[HSE06@PBE] InGaSSe in P3m1: computed energy band gap = 1.22 eV
[HSE06@PBE] Mg3Se2S in Cmc21, (010) facet, t_film = 3.6 Å: computed energy band gap = 4.18 eV
[HSE] hexagonal-diamond Ge in P63/mmc, (0001) surface, 16.8 Å film, hydrogen-capped: computed energy band gap = 0.53 eV
[GGA-PBE] Y2GaSn2As in Amm2, (010) facet, t_film = 6.6 Å: computed energy band gap = 0.00 eV
[r²SCAN] MgSc2GeO6 in P21/c, (010) surface, 8.0 Å film: computed energy band gap = 3.54 eV
[r²SCAN] TaSiC2 in R3m, (11-20) facet, t_film = 4.8 Å: computed energy band gap = 0.00 eV
[GGA-PBEsol] ordered CdTe0.75S0.25 in Pm-3m: computed energy band gap = 0.00 eV
[PBE+D3] ordered HgS0.5Te0.5 in R3m, (11-20) facet, t_film = 4.3 Å: computed energy band gap = 1.31 eV
[PBE+D3] chalcopyrite GaP0.5As0.5: computed energy band gap = 1.24 eV; vs observed: GaP0.5As0.5 (alloy, F-43m): band gap = 2.0 eV (300 K)
[r²SCAN] zinc-blende AlAs: computed energy band gap = 1.82 eV; vs observed: band gap = 2.1 eV (zinc blende, photoresponse of surface barrier contact)
[r²SCAN] ScGe2SbS5 in P3m1: computed energy band gap = 0.85 eV
[GGA-PBEsol] columbite TiO2: computed energy band gap = 2.65 eV; vs observed: TiO2 (Pbcn): band gap = 3.18 eV (powder, nanostructure, valence-loss EELS and UV-VIS diffuse reflectance)